Computed values

| crystal | symmetry | system | measured | functional | remark | result |
|---|---|---|---|---|---|---|
| rock-salt ScS | Fm-3m | +3% biaxial strain in the (111) plane, other dimensions held | - | DFT (PBEsol) | without LO-TO splitting | highest phonon wavenumber at q = 0 (without LO–TO splitting) 289 1/cm |
| AlInP2 | P-4m2 | - | - | DFT (r2SCAN) | - | cell volume per atom 23 A^3/atom |
| SnGe4C | I-4m2 | - | - | PET-OMAD-S (machine-learned potential) | - | frequency of the lowest Γ-point optical mode (negative values denote imaginary frequencies) 54.36 1/cm |
| cristobalite-like germanium(IV) selenide | I-42d | - | - | PET-MAD-S 1.6 (machine-learned potential) | - | average lattice thermal conductivity at room temperature 4.283 W m-1 K-1; in-plane (⊥ c) lattice thermal conductivity at room temperature 3.796 W m-1 K-1; lattice thermal conductivity κL along c at room temperature 5.256 W m-1 K-1; Tr(κL)/3 at room temperature with zero isotopic mass variance 4.441 W m-1 K-1 |
| HgZn2SSe2 | I-4m2 | - | - | PBE+D4 | - | ΔHf -0.6 eV/atom |
| rhombohedral Sb | R-3m | +1% biaxial strain in the (0001) plane | - | DFT (PBEsol) | doubtful: the k-mesh, or the interpolation on it, may be too coarse | near-Fermi-level density of states (DOS, window half-width ≈ 0.2 eV) 0.065 states/eV per atom |
| CaIr2 | Fd-3m | on the lattice of SrIr2 | - | MS2 | - | near-Fermi-level density of states (DOS, window half-width ≈ 0.2 eV) 1.018 states/eV per atom |
| ZrCoP | F-43m | - | - | DFT-LDA | - | bulk modulus B 191 GPa |
| Al2GaP2As | I-4m2 | - | - | BLYP+D3 | - | ΔHf -0.7 eV/atom |
| calcium carbodiimide (CaCN2) | R-3m | - | - | DFT (PBEsol) | - | electron effective mass m* 0.60 m_0 |
| Ga3NP2 | P3m1 | - | - | DFT (PBEsol) | - | bulk modulus B 99 GPa |
| In3AlP4 | P-43m | - | - | DFT (PBEsol) | - | ΔHf -0.3 eV/atom |
| KO3Cl phase II | R3m | - | KO3Cl (P21/m): band gap = 8.0 eV (reflection and photoemission yield spectra) | hybrid DFT (HSE06) | - | calculated band gap 6.7 eV |
| PbTe | Fm-3m | on the lattice of BaTe | unstrained PbTe (cubic, Fm-3m): Young's modulus = 56 GPa (293 K, polycrystal average from single-crystal data); unstrained PbTe (rock salt, Fm-3m): shear modulus = 21.1 GPa (ultrasonic sound velocity), Poisson's ratio = 0.28 (ultrasonic sound velocity) | PET-OMAD-S (machine-learned potential) | - | shear modulus (VRH average) 12.56 GPa; E_Hill 29.02 GPa; C11 38.78 GPa; C12 1.67 GPa; C44 9.63 GPa; Poisson's ratio (Voigt–Reuss–Hill average) 0.155 |
| InAl2PAs2 | I-4m2 | -0.75% biaxial strain in the (001) plane | - | DFT (PBEsol) | - | hole conductivity effective mass (directional harmonic mean) 0.203 m_0; strain energy Es 0.856 meV/atom; ⟨σ∥⟩ (tension positive) -0.767 GPa |
| rocksalt scandium monoarsenide | Fm-3m | +2.4% isotropic strain within the (001) plane | - | MACE-MPA-0 (machine-learned potential) | without LO-TO splitting | highest phonon wavenumber at q = 0 (without LO–TO splitting) 231 1/cm |
| CdY | Pm-3m | - | a = 3.719 Å (CsCl type, 298 K) | DFT (PBEsol) | - | length of lattice vector a 3.688 angstrom; mass density 6.666 g/cc; average nearest-neighbour interatomic distance 3.194 angstrom; average distance d_avg from Cd to the 8 nearest atoms 3.194 angstrom |
| ZrSiC2 | R3m | in the TiSiC2 lattice | - | DFT (PBEsol) | - | average nearest-neighbour interatomic distance 1.888 angstrom; mean bond length between the Zr site and its 4 nearest neighbours 2.061 angstrom |
| rocksalt magnesium selenide | Fm-3m | - | - | WC | - | electron effective mass m* 0.29 m_0 |
| alpha-calcium metal | - | under an applied pressure of 1.5 GPa | - | r2SCAN+D3(BJ) | doubtful: the average over energy may be far from the value at the Fermi level itself, and can even change the other way | near-Fermi-level density of states (DOS, window half-width ≈ 0.2 eV) 1.170 states/eV per atom |
| Pd2SrAs2 | Fmmm | - | - | DFT (PBEsol) | - | cell volume per atom 19 A^3/atom |
| gamma-CuTi | P4/nmm | -3.6% isotropic strain within the (110) plane | unstrained CuTi (P4/nmm): volume = 14.22 Å³/atom (diffraction) | DFT (PBEsol) | - | cell volume per atom 13 A^3/atom |
| Ca3SrS4 | Pm-3m | - | - | DFT (PBEsol) | - | bulk modulus B 59 GPa |
| D022 vanadium trialuminide | I4/mmm | +3% isotropic strain within the (001) plane | - | RPBE | doubtful | near-Fermi-level density of states (DOS, window half-width ≈ 0.2 eV) 0.220 states/eV per atom |